Formula	Symmetry	Case	Theory	Volume per atom [Å3/atom]	experiment
tetragonal WSi2	I4/mmm	-	WC	13.5	volume 13.48 Å³/atom (diffraction)
PbSiGe2	P-4m2	-0.5% biaxial strain in the (001) plane	PET-MAD-S 1.6 (machine-learned potential)	26.1	-
ordered SrGa₁.₅Al₂.₅	P2	under uniaxial strain of -1.2% in the [001] direction	PET-MAD-S 1.6 (machine-learned potential)	21.4	-
Br₂Te	P4₂/mnm	-	PET-OMAD-S+D3(BJ) (machine-learned potential)	37.1	-
AuBiO2	P4mm	-	PBE+D3(BJ)	15.4	-
In4Te2SeS	P3m1	-1% biaxial strain in the (0001) plane	LDA	30.2	-
ordered W₀.₅Mo₀.₅	R-3m	-	PBEsol	16.0	-
AgBr₂K	P-3m1	(0001) biaxial strain, ε = +0.75%	PBEsol	28.3	-
wurtzite AlP	-	under an applied pressure of 1.5 GPa	PBE+D3	20.2	-
rock-salt SnTe	Fm-3m	-	LDA	30.5	volume 31.45 Å³/atom (diffraction)
InGa2N3	I-4m2	-	PBEsol	12.6	-
ordered Hf₀.₅Zr₀.₅Sn₀.₅Ge₀.₅O₄	Pm	under uniaxial strain of -1.5% in the [001] direction	PET-OMat-S (machine-learned potential)	12.0	-
h-GaTe	-	-	rev-vdW-DF2	30.8	GaTe (C2/m): volume 29.94 Å³/atom (diffraction)
Pt3Cd3Ga2	Pmm2	-	PBE	18.7	-
Al₂NP	P3m1	-	PBE+SOC	15.4	-
alpha-Cl₉Cs₃Sb₂	P321	under an applied pressure of 2 GPa	PBEsol	28.9	Cl9Cs3Sb2 (P321) at ambient pressure: volume 33.68 Å³/atom (diffraction)
PtS₄Zr	P2/m	-	PET-OMAD-S+D3(BJ) (machine-learned potential)	18.3	-
ZnIn2SnO6	P-6m2	-	PET-OMAD-S (machine-learned potential)	12.7	-
Ba₃NbSe₉SrTa	P3m1	-	PBEsol	30.5	-
AgPtCu6	P-6m2	-	PBEsol	12.5	-
Zn2STe	P3m1	at 1 GPa	PBE	24.3	-
ordered In₀.₁₂₅Ga₀.₈₇₅Se₀.₅S₀.₅	Cm	under uniaxial strain of +2% in the [010] direction	PBE+D3(BJ)	23.9	-
In5AlN6	P-4m2	-	PBEsol	14.5	-
InGaPAs	P3m1	+3% biaxial strain in the (0001) plane	r2SCAN+D3(BJ)	25.0	-
breithauptite (NiSb)	P63/mmc	-	r2SCAN	17.1	volume 17.28 Å³/atom (diffraction)
CO₄Si	P321	-	PBEsol	11.4	-
GeO₈Si₂Zr	P3m1	-	PET-OMat-S (machine-learned potential)	21.3	-
CuSe	P4₂/mmc	-	PBEsol	20.5	CuSe (P63/mmc): volume 19.31 Å³/atom (diffraction)
C₄Co₁₁Ho₃	P6/mmm	-	PBE	11.4	-
O₄TiW	Cmmm	under uniaxial strain of +2% in the [001] direction	PET-MAD-S 1.6 (machine-learned potential)	10.9	-
AlGa₅N₆	P3m1	under uniaxial strain of +1% in the [11-20] direction	MACE-MPA-0 (machine-learned potential)	11.6	-
O₄SiTi	R-3m	under an applied pressure of 8 GPa	SevenNet-l3i5 (machine-learned potential)	19.3	-